HfZrSeSO<sub>4</sub>, freestanding sheet by LDA (remark: doubtful) → conduction band minimum below the vacuum level 4.38 eV
C40 TaSi2 in P6222, (0001) surface, 6.6 Å film by PBEsol → density of states N(E) averaged over approximately E<sub>F</sub> ± 0.2 eV 0.867 states/eV per atom
RhPd<sub>2</sub> in P-3m1, (0001) face, 6.7 Å thick film by LDA (remark: doubtful: it includes the strain energy of another functional's geometry) → γ<sub>surf</sub> 1.90 J m⁻²
Ge5Si7 in R3, P substituting for Ge (site 5 of 5), 1 in 10 by PBEsol → ΔE<sub>sub</sub> 0.23 eV
Sb<sub>2</sub>STe<sub>2</sub> in C2/m, freestanding sheet, number of layers: 1 by PBE+D3(BJ) → conduction band minimum below the vacuum level 4.23 eV
SiSn in Imm2, (100) surface, 8.4 Å film, hydrogen-capped by HSE06 → ionization potential 4.90 eV
hexagonal La2O3 in P-3m1, (0001) surface, 6.0 Å film by PBEsol → ionization potential 5.63 eV
GeSb<sub>2</sub>Te<sub>4</sub> (GST124) in C2/m by SCAN → density of states N(E) averaged over approximately E<sub>F</sub> ± 0.4 eV 0.385 states/eV per atom
zinc-blende InP in F-43m, (110) surface, 12.6 Å film by PBE → γ<sub>surf</sub> 0.58 J m⁻²; vs experimental value: surface energy = 0.86 J/m² (single crystal, (110) face, indentation bend fracture)
CaF<sub>2</sub> (calcium fluoride) in Fm-3m, neutral Cu interstitial defect, Ca-rich limit, 24-atom supercell by PBEsol → E<sub>form</sub> 5.40 eV
MnP (manganese phosphide) in Pnma, (1 0 0) face, 7.8 Å thick film by SevenNet-0 (machine-learned potential) → γ<sub>surf</sub> 1.97 J m⁻²
GaAlNP in P3m1, (11-20) face, 7.1 Å thick film by PBE → γ<sub>surf</sub> 0.37 J m⁻²
ordered ZnSe<sub>0.5</sub>S<sub>0.5</sub> in P-4m2 by PET-OMat-S (machine-learned potential) → volume 21.9 Å³/atom
NaLi<sub>2</sub>Rh<sub>3</sub>O<sub>6</sub> in C2/m by SevenNet-l3i5 (machine-learned potential) → ΔE<sub>f</sub> -1.17 eV atom⁻¹
GeBiSbTe4, v_Te (q = 0) (next to 3 Bi) in a sheet, calculated in a cell of 28 atoms by PBE (remark: doubtful) → conduction band minimum below the vacuum level 4.33 eV
ordered Mg<sub>0.5</sub>Cd<sub>0.5</sub>Sn<sub>0.5</sub>Ge<sub>0.5</sub>O<sub>3</sub> in R3 by RPBE → volume 12.2 Å³/atom
Mg4Sn2SiGeN8 in P1 by PBEsol → direction-averaged hole mass m<sub>h</sub> (harmonic mean) 0.727 m₀, shear modulus (VRH average) 73.34 GPa, E<sub>Hill</sub> 188.0 GPa, highest zone-center phonon frequency of the computed cell 806.0 cm-1, mixing energy relative to Mg<sub>2</sub>SnGeN<sub>4</sub> and Mg<sub>2</sub>SnSiN<sub>4</sub> in the Pc structure -0.152 meV/atom, Hill-averaged Poisson ratio 0.282
1T-hafnium disulphide, freestanding sheet, 2-layer-thick film by optB88-vdW → conduction band minimum below the vacuum level 5.39 eV
CdPSe3 in R-3, S substituting for P, 12.5% S by HSE06 (remark: doubtful) → calculated largest energy gap near the Fermi level 0.906 eV; vs experimental value: undoped CdPSe3 (R-3): band gap = 2.29 eV
orthorhombic nickel germanide in Pnma, (0 1 0) face, 7.0 Å thick film by PBE → ⟨d<sub>NN</sub>⟩ 2.345 angstrom, slab thickness between the outermost nuclei 5.228 angstrom, smallest interatomic separation 2.331 angstrom
ordered Zr<sub>0.5</sub>Ti<sub>0.5</sub>Se<sub>2</sub> in P2/m, freestanding sheet, 4-layer-thick film by PBE+D3(BJ) → cleavage energy 0.55 J m⁻²
ScInAlN<sub>3</sub> in P3m1, (11-20) face, 6.3 Å thick film by PW91 → ionization potential 4.36 eV
ordered Sn<sub>0.5625</sub>Si<sub>0.4375</sub> in Cmm2, B incorporated on the Si sublattice (site 4 of 4), doped with 14.3% boron by r²SCAN → density of states N(E) averaged over approximately E<sub>F</sub> ± 0.4 eV 0.144 states/eV per atom
fluorite-type cobalt disilicide in Fm-3m, neutral interstitial Co, simulation box of 24 atoms by PBEsol → density of states N(E) averaged over approximately E<sub>F</sub> ± 0.4 eV 0.346 states/eV per atom
CoNiAl in P3m1, (11-20) face, 5.2 Å thick film by PBE → vacuum work function 4.01 eV
VMnSi<sub>4</sub> in C2/m, (1 0 0) face, 11.3 Å thick film by PBEsol (remark: doubtful) → ⟨d<sub>NN</sub>⟩ 2.421 angstrom, slab thickness between the outermost nuclei 10.19 angstrom, smallest interatomic separation 2.323 angstrom
Ga5PAs2Sb2 in R3m, (11-20) surface, 8.2 Å film by PBE (remark: doubtful: it includes the strain energy of another functional's geometry) → γ<sub>surf</sub> 0.41 J m⁻²
ordered In<sub>0.5</sub>Ga<sub>0.25</sub>Al<sub>0.25</sub>P in Cm by PBEsol → shear modulus (VRH average) 39.49 GPa, E<sub>Hill</sub> 100.9 GPa, Hill-averaged Poisson ratio 0.278, H<sub>V</sub> (empirical estimate) 5.963 GPa, isotropic aggregate V<sub>P</sub> 5.579 km s⁻¹, polycrystalline shear wave velocity 3.095 km s⁻¹
rock-salt sodium bromide in Fm-3m, (1 1 0) face, 4.2 Å thick film by PBEsol → conduction band minimum below the vacuum level 2.25 eV; vs experimental value: NaBr (Fm-3m): electron affinity = 0.4 eV (experimental parameter quoted from the review by Poole et al.)
Cd2Sn3O8 in C2/m, (100) surface, 10.6 Å film by r²SCAN → ⟨d<sub>NN</sub>⟩ 2.074 angstrom, slab thickness between the outermost nuclei 8.395 angstrom, smallest interatomic separation 2.039 angstrom
TaCuS<sub>2</sub> in P6<sub>3</sub>mc by PBE → a-axis length 3.376 angstrom, unit cell dimension c 13.34 angstrom
zinc-blende aluminum arsenide in F-43m, (1 1 0) face, 12.2 Å thick film by rSCAN → calculated band gap E<sub>g</sub> 1.36 eV; vs experimental value: bulk AlAs (F-43m): band gap = 2.16 eV